Calculated properties

## α-VSr₂O₄
hybrid DFT (HSE06) results
volume: 13.2 Å³/atom
experimental value: volume = 13.22 Å³/atom (diffraction)

## CsNaH2 (P4/nmm)
r²SCAN+rVV10 results
volume: 21.9 Å³/atom

## orthorhombic Ta₂TiNiO₈ (Cmm2)
DFT-PBE results
volume: 11.3 Å³/atom

## MoNi4Pd4 (I4/mmm)
DFT-PBE results
volume: 13.4 Å³/atom

## hexagonal NbHoBS (P6₃mc)
DFT-PBE results
volume: 16.7 Å³/atom

## Ce2Fe9Al8 (R-3m)
DFT-PBE results
volume: 14.8 Å³/atom

## orthorhombic ZnMg₂N₂ (Pnnm)
hybrid DFT (HSE06) results
volume: 13.0 Å³/atom

## trigonal Zr₄Hf₅C (P3̄m1)
DFT (r2SCAN) results
volume: 21.1 Å³/atom

## cubic MnRb₂Cl₆ (Fm3̄m)
r²SCAN+U+rVV10 results
volume: 25.8 Å³/atom
experimental value: volume = 26.45 Å³/atom (diffraction)

## tetragonal AuNa₄Cs (I4/mcm)
DFT (r2SCAN) results
volume: 43.7 Å³/atom

## orthorhombic U₂PN₅ (Cmc2₁)
DFT (r2SCAN) results
volume: 12.3 Å³/atom

## LuAuBe4 (F-43m)
DFT (r2SCAN) results
volume: 12.5 Å³/atom